First-principles data

In2AsP (I-42d), temperature: 600 by Boltzmann equation in r2SCAN → Tr(κL)/3 at 600 K from DFT (r2SCAN) and the Boltzmann transport equation 14.95 W/mK, minimum principal component of κph(600 K) from the BTE at the r²SCAN level 14.94 W/mK, ratio of κL in the most conductive direction to that in the least conductive at 600 K (Boltzmann transport, r²SCAN) 1.00, mean relative phonon linewidth at 600 K (BTE, r2SCAN) 2.02 %, off-diagonal share of the lattice thermal conductivity at 600 K from r2SCAN Boltzmann transport 1.42 %
MnP-type IrSi by PBEsol → average volume per atom 14.0 Å³ per atom [experimental value: volume = 13.99 Å³/atom (diffraction)]
monoclinic ZnInAlAs2Se (Cm), temperature: 300, mass of: Al, mass: 69.7 by Boltzmann equation in r2SCAN, with Al's mass set to 69.7 → share of κ_lat due to interband phonon tunnelling at room temperature (r2SCAN, Boltzmann equation, mass substitution on one element) 0.67 %, Γ_4ph/Γ_total of heat-carrying phonons at room temperature (r2SCAN, BTE, mass of one element changed) 9.7 %, Λ50 at room temperature (phonon BTE, r2SCAN, mass of one element changed) 162.3 nm, κph,a (300 K, r2SCAN BTE, modified mass for one atomic species) 11.29 W/mK, phonon thermal conductivity along the b axis at room temperature from r²SCAN Boltzmann transport calculations with the mass of one atomic species modified 11.70 W/mK, phonon thermal conductivity in the c direction at room temperature from the BTE with r2SCAN force constants and one element assigned a different mass 9.41 W/mK
TlBaMg3V3O12 (Imma) by r2SCAN → calculated electronic band gap 2.82 eV